Calculated properties

According to DFT (r2SCAN), a (1 1 0)-oriented surface of cubic thulium indium nitride Tm3InN (Pm-3m) has an electron work function of 2.87 eV.
According to hybrid DFT (HSE06), PbTi2O5 (Pmmn) has a theoretical Eg (direct) of 3.98 eV.
According to DFT (r2SCAN), a (1 1 0)-oriented surface of tetragonal Cu-Au-Sn compound CuAuSn (I4/mmm) has a surface energy per unit area of 0.77 J/m2.
According to r2SCAN+rVV10, a (10-16)-oriented surface of hexagonal barium lanthanum selenide BaLa3Se4 (P63/mmc) has an electron work function of 2.66 eV.
According to DFT (r2SCAN), triclinic lithium gallium molybdenum oxide LiGaMo2O8 (P-1) has a G of 32 GPa and a Young's modulus E of 81 GPa.
At the derived from r2SCAN, and from the RPA on the lowest face (on RPBE's orbitals, with r2SCAN's relaxation) level, tetragonal Ti-Cu-Al compound TiCuAl2 (P4/mmm) shows a product of shear modulus and interatomic spacing divided by the surface energy in the random phase approximation of 10.3.
At the DFT (r2SCAN) level, a (2 2 1)-oriented surface of L12 Pd3Ti shows an electron work function of 4.48 eV.
At the DFT (r2SCAN) level, double perovskite strontium nickel molybdate (I4/m) shows a ΔEf of -2.53 eV atom⁻¹. Experiment gives Sr2NiMoO6 (I4/m) a formation enthalpy of -2418 kJ/mol (powder, 298.15 K, drop solution calorimetry).
At the r2SCAN+rVV10 level, KCuTe (P63/mmc) shows a density of 4.56 g/cm^3, an energy relative to competing phases of 2 meV atom⁻¹ and a cohesion energy of 3.21 eV atom⁻¹.
According to the study of adsorption in HSE06 (starting from r2SCAN's structures), the (100) surface of rock-salt ZrN (Fm-3m) has a hydrogen adsorption energy calculated with the HSE06 hybrid functional of -0.27 eV.
At the r2SCAN+rVV10 level, rhombohedral Bi2Ge3S6 (R3m) shows a G of 19 GPa and a Young's modulus E of 47 GPa.
At the DFT (r2SCAN) level, a (1 1 2)-oriented surface of tetragonal tantalum germanide Ta2Ge (I4/mcm) shows a surface energy per unit area of 1.99 J/m2.